{"compound": "ordered Al0.5Ga0.5N", "space_group": "No. 156", "system": "lattice parameters set to AlInN2 values", "method": "DFT (PBE)", "remark": "without LO-TO splitting", "ω_max(Γ) [cm-1]": 552}
{"compound": "HfSSe", "space_group": "P2/m", "system": "-1.5% biaxial strain in the (100) plane", "method": "rev-vdW-DF2", "remark": "without LO-TO splitting", "ω_max(Γ) [cm-1]": 314}
{"compound": "thorium technetium silicide (ThTc2Si2)", "space_group": "No. 139", "system": "+1.6% biaxial strain parallel to (001)", "method": "SevenNet-l3i5 (machine-learned potential)", "remark": "without LO-TO splitting", "ω_max(Γ) [cm-1]": 336}
{"compound": "Ga3AlAs2Sb2", "space_group": "No. 25", "method": "PET-OMAD-S (machine-learned potential)", "remark": "without LO-TO splitting", "ω_max(Γ) [cm-1]": 346}
{"compound": "anatase titanium dioxide", "system": "+1% biaxial strain parallel to (001)", "experiment": "unstrained TiO2 (anatase, I41/amd): highest zone-centre phonon 639 cm⁻¹ (powder, Raman)", "method": "DFT (PBEsol)", "remark": "without LO-TO splitting", "ω_max(Γ) [cm-1]": 598}
{"compound": "NiBrI", "system": "freestanding sheet", "method": "WC", "remark": "without LO-TO splitting", "ω_max(Γ) [cm-1]": 194}
{"compound": "WSeTe", "system": "sheet, -0.5% biaxial strain in its plane", "method": "PET-OMat-S (machine-learned potential)", "remark": "without LO-TO splitting", "ω_max(Γ) [cm-1]": 277}
{"compound": "RhO2 (rhodium dioxide)", "system": "freestanding sheet, -1% in-plane biaxial strain", "method": "PET-OMat-S (machine-learned potential)", "remark": "without LO-TO splitting", "ω_max(Γ) [cm-1]": 514}
{"compound": "Hf4ZrC2N3", "space_group": "No. 44", "method": "MACE-MPA-0 (machine-learned potential)", "remark": "without LO-TO splitting", "ω_max(Γ) [cm-1]": 545}
{"compound": "lead magnesium nitride (PbMg2N2)", "space_group": "No. 164", "system": "lattice parameters set to CaMg2N2 values", "method": "DFT (PBE)", "remark": "without LO-TO splitting", "ω_max(Γ) [cm-1]": 505}
{"compound": "barium lead tin oxide (BaPbSn2O6)", "space_group": "No. 44", "method": "MACE-MPA-0 (machine-learned potential)", "remark": "without LO-TO splitting", "ω_max(Γ) [cm-1]": 642}
{"compound": "MoSeTe", "space_group": "No. 187", "system": "+1% biaxial strain parallel to (0001)", "method": "PBE+D3(BJ)", "remark": "without LO-TO splitting", "ω_max(Γ) [cm-1]": 333}